Simulation summary

| compound | space group | case | functional | remark | result | experimental value |
|---|---|---|---|---|---|---|
| Nb₄CoGa | #65 | - | r2SCAN | - | magnetic moment per atom 0.00 μ_B/atom | - |
| SrAgSF | #129 | V_Ag center | a hydrogen-like model (on r2SCAN+rVV10's band mass) | a hydrogen-like estimate | acceptor ionization energy 0.06 eV; ionisation energy of the defect's deepest level with respect to the closer band edge 0.06 eV | - |
| FeAl₂Te | #129 | - | r2SCAN | - | mean atomic volume 20.0 Å3/atom | - |
| MnFeCo2 | Fm-3m | - | r2SCAN | - | G 123 GPa; Young's modulus of elasticity 306 GPa | - |
| tetragonal garnet CaGeO₃ | - | (100) slab | r2SCAN | - | specific surface energy 1.95 J m⁻² | - |
| CoPO4 | Cmcm | - | r2SCAN | - | incompressibility 101 GPa | - |
| La₄Ir₂O₉ | #150 | (101̄0) slab | r2SCAN | - | specific surface energy 0.97 J m⁻² | - |
| BiCuSc₂Mo₆O₂₄ | #4 | - | r2SCAN | - | G 19 GPa; Young's modulus of elasticity 44 GPa | - |
| CaFeB₂ | #62 | - | r2SCAN | - | incompressibility 95 GPa | - |
| BaAg2TiS4 | I222 | - | r2SCAN | - | mean atomic volume 24.1 Å3/atom | - |
| Cs2GeTe2S | C2/m | - | r2SCAN | - | mass per unit volume 3.97 g/cm^3; energy above the convex hull of competing phases 8 meV per atom; cohesive energy 3.04 eV/atom | - |
| Ba₁₃In₁₄OSe₁₂ | #8 | - | r2SCAN+rVV10 | - | calculated band gap Eg 0.00 eV | - |
| TiO₂ | #12 | - | r2SCAN | - | mean atomic volume 12.9 Å3/atom | TiO2 (P42/mnm): volume 10.41 Å³/atom (diffraction) |
| BaCu3Al2 | Cmcm | - | r2SCAN | - | G 36 GPa; Young's modulus of elasticity 92 GPa | - |
| Bi6ThTcO8(NO3)8 | Cm | - | r2SCAN+rVV10 | the magnetic order is undecided | magnetic moment per atom 0.10 μ_B/atom | - |
| IrGa | C2/m | (10-1) surface | r2SCAN | - | specific surface energy 1.60 J m⁻² | - |
| SrPdF₆ | #148 | - | r2SCAN+rVV10 | - | magnetic moment per atom 0.00 μ_B/atom | - |
| Hg₁₇Te₂ | #164 | - | r2SCAN+rVV10 | - | mean atomic volume 26.9 Å3/atom | - |
| Rb₂MgSnO₄ | #82 | (100) slab | r2SCAN | - | H₂ adsorption energy ΔE_ads in the molecular state from r2SCAN -0.12 eV | - |
| Ir₂Si | #10 | (111) slab | r2SCAN | - | workfunction 5.15 eV | - |
| Cu₅Be₁₀Co₃Ga₂O₁₀ | #156 | (101̄2) slab | r2SCAN | perhaps lowered by a distortion | specific surface energy 1.72 J m⁻² | - |
| MoO₃ | #9 | (110) slab | r2SCAN | - | specific surface energy 0.36 J m⁻² | - |
| TlSn₂F₅ | #143 | - | r2SCAN | - | calculated band gap Eg 3.50 eV | - |
| NaGaSi₂O₆ | #96 | - | r2SCAN | - | mean atomic volume 13.1 Å3/atom | NaGaSi2O6 (C2/c): volume 10.42 Å³/atom (235 K, diffraction) |